DFT results

1. Au2SnSSe2 (#36): GGA-PBEsol formation enthalpy -0.09 eV per atom
2. AgBS2 (#15), (001) plane strained biaxially by -3%: rVV10 elastic strain energy 10.41 meV atom⁻¹, ⟨σ_∥⟩ (tension positive) -2.886 GPa
3. ordered Hf0.5Zr0.5O2 (#31), -3% axial strain in the [100] direction: GGA-PBEsol elastic strain energy 8.131 meV atom⁻¹, tension-positive uniaxial stress -8.949 GPa
4. MnP-type nickel monosilicide, -2% axial strain in the [100] direction: r²SCAN (remark: without LO-TO splitting) highest phonon wavenumber at q = 0 (without LO–TO splitting) 411 cm⁻¹ [measured: NiSi (Pnma): highest zone-centre phonon 398 cm⁻¹ (film, Raman scattering at room temperature)]
5. MgCd3SeTe3 (#160): HSE lowest Γ-point phonon frequency excluding acoustic modes (imaginary reported as negative) 25.85 cm⁻¹
6. CsRb3TeHI (Imm2): rMGGAC (remark: doubtful) hole eff. mass (directional harmonic avg.) 1.973 m_0
7. LiBeP (#129), -0.75% axial strain in the [001] direction: LDA (VWN) hole eff. mass (directional harmonic avg.) 0.354 m_0
8. Zr2TiNb6 (#69), pressure: 9 GPa: PET-MAD-S 1.6 (machine-learned potential) lowest Γ-point phonon frequency excluding acoustic modes (imaginary reported as negative) 77.92 cm⁻¹
9. InAl2GaAs2Sb2 (Pm), -1.5% biaxial strain in the (010) plane: r²SCAN longest As–neighbour distance in the first coordination sphere 2.615 Å, strain perpendicular to the (010) plane 1.046 %
10. GaAlB2N4 (#38): MACE-MPA-0+D3(BJ) (machine-learned potential) Θ_D (elastic) 910.7 K
11. HfNbSi2C4 (#156): rMS-RPBEl mean atomic volume 12.8 Å³/atom
12. WRu3Si4 (#146): HSE D(E) averaged from about 0.2 eV below to about 0.2 eV above E_F 0.324 states/eV per atom
13. HfTiPd2W2 (#44), +2.25% axial strain in the [010] direction: HSE (remark: without LO-TO splitting) highest phonon wavenumber at q = 0 (without LO–TO splitting) 280 cm⁻¹
14. Sr2La2Ag2SeS5 (#8): HSE theoretical band gap E_g 2.02 eV
15. SrPd2In (#194), +1% axial strain in the [11-20] direction: r2SCAN+SOC D(E) averaged from about 0.2 eV below to about 0.2 eV above E_F 0.463 states/eV per atom, elastic strain energy 0.517 meV atom⁻¹, tension-positive uniaxial stress 0.812 GPa
16. Cu3MoN4 (#31): DFT-LDA (remark: doubtful: it includes the strain energy of another functional's geometry) formation enthalpy 0.08 eV per atom
17. LaZrAg2Sb2 (#164): GGA-PBEsol D(E) averaged from about 0.2 eV below to about 0.2 eV above E_F 0.488 states/eV per atom, Voigt–Reuss–Hill shear modulus 32.38 GPa, modulus of elasticity (Hill average) 86.30 GPa, C11 145.7 GPa, C12 62.24 GPa, C13 76.17 GPa
18. KCsMg2P2 (#99): GGA-PBEsol (remark: without LO-TO splitting) highest phonon wavenumber at q = 0 (without LO–TO splitting) 336 cm⁻¹
19. L12 MnNi3, -2% axial strain in the [001] direction: PET-OMat-S (machine-learned potential) elastic strain energy 1.961 meV atom⁻¹, tension-positive uniaxial stress -2.691 GPa
20. Li2In (#139): rSCAN formation enthalpy -0.33 eV per atom
21. HfZrTa2Se8 (#12): r2SCAN+D3(BJ) ρ 7.411 g/cm³, mean nearest-neighbour distance 2.629 Å, a 25.61 Å, lattice parameter b 3.627 Å, unit-cell parameter c 6.284 Å, β (conventional cell) 104.1 degrees
22. YPt5Al2 (I4/mmm): GGA-PBEsol K_0 196 GPa
23. SnSi3CGe3 (R3m): MACE-MPA-0 (machine-learned potential) (remark: without LO-TO splitting) highest phonon wavenumber at q = 0 (without LO–TO splitting) 561 cm⁻¹
24. PbLaS2F (#129): PET-MAD-S 1.6 (machine-learned potential) (remark: doubtful: the cell is unstable against strain in DFT) K_0 55 GPa
25. Ru2CuAl3 (#65): HSE (remark: without LO-TO splitting) highest phonon wavenumber at q = 0 (without LO–TO splitting) 391 cm⁻¹
26. Cd3Zn2Se3STe (#8), +1% axial strain in the [010] direction: HSE (remark: without LO-TO splitting) highest phonon wavenumber at q = 0 (without LO–TO splitting) 294 cm⁻¹
27. Rh4Sn3Pb5 (#215): LAK mean atomic volume 24.9 Å³/atom
28. Zr3CN2 (#71): BEEF-vdW formation enthalpy -1.48 eV per atom
29. AlZn2SbSO5 (#1), in the ScZn2SbSO5 lattice: DFT-LDA theoretical minimum direct band gap 0.422 eV
30. BaGeO (R-3m): DFT-LDA formation enthalpy -1.73 eV per atom
31. MgZr3N (#221): DFT-LDA D(E) averaged from about 0.2 eV below to about 0.2 eV above E_F 0.465 states/eV per atom, Voigt–Reuss–Hill shear modulus 77.81 GPa, modulus of elasticity (Hill average) 197.8 GPa, C11 258.0 GPa, C12 86.54 GPa, C44 72.95 GPa
32. BaAuZnGe2 (I4mm): MACE-MPA-0 (machine-learned potential) (remark: without LO-TO splitting) highest phonon wavenumber at q = 0 (without LO–TO splitting) 153 cm⁻¹